Calculated properties

We ran r²SCAN+rVV10, corrected for spin-orbit coupling on α-WB [I41/amd] and found that its enthalpy of formation is -0.37 eV/atom. As measured, it has a formation enthalpy of -63 kJ/mol (α, tetragonal Bg α-MoB-type, 298 K).
We ran optB86b-vdW on IrZr [Pm-3m, #221] and found that its spin moment per Ir atom is 0.00 μB.
When KPb2Cl5 [P21/c] is calculated with r²SCAN+rVV10 (remark: it relaxed far from the starting structure; without LO-TO splitting), the highest-frequency Γ mode without LO–TO splitting is 221 cm-1.
When rock-salt lead monotelluride (after r2SCAN+rVV10 structural relaxation) is calculated with G₀W₀@r²SCAN, the theoretical minimum vertical gap between the valence and conduction bands is 1.24 eV. In experiments on it, the smallest direct gap is 0.32 eV (rocksalt, 300 K, direct).
When aluminium trichloride (AlCl₃) [C2/m, #12] is calculated with r²SCAN-L, the unit cell dimension a is 5.939 Å, the cell parameter along the b axis is 10.281 Å, the unit-cell parameter c is 6.281 Å and the unit cell parameter beta is 107.78 °. Experiment gives AlCl3 (C2/m) a = 5.914, b = 10.234, c = 6.148 Å (diffraction structure refinement, on the paper's own axes).
When B20 osmium monosilicide is calculated with PBE+D3, the enthalpy of formation is -0.43 eV/atom. Experiment gives it a formation enthalpy of -65.2 kJ/mol (298 K).
We ran r²SCAN+D3 on aluminium nitride (AlN) and found that its static dielectric constant κ is 8.1. Measurements on it find a static permittivity of 8.9 (hexagonal, at 1 MHz).
When gamma-trisilicon tetranitride is calculated with SCAN, the unit cell dimension a is 7.721 Å. Measurements on Si3N4 (Fd-3m) find a = 7.738 Å (cubic spinel (gamma), powder, quoted from earlier experiment).
We ran GGA-PBE on CdCl2-type manganous chloride and found that its atomic volume is 26.4 Å³ per atom.
When matlockite-type bismuth(III) oxychloride is calculated with LAK (remark: without LO-TO splitting), the highest-frequency Γ mode without LO–TO splitting is 476 cm-1.
We ran MS2 on Au₂Ti [I4/mmm, #139] and found that its atomic volume is 16.5 Å³ per atom. As measured, Au2Ti (I4/mmm) has a volume of 16.74 Å³/atom (diffraction).
We ran GGA-PBE on zinc monoselenide (ZnSe) (remark: of the electrons alone, at long wavelengths) and found that its refractive index n is 2.72 and its refractive index anisotropy (Δn) is 0.000. When it is measured, the refractive index is 2.4 (at 2500 nm).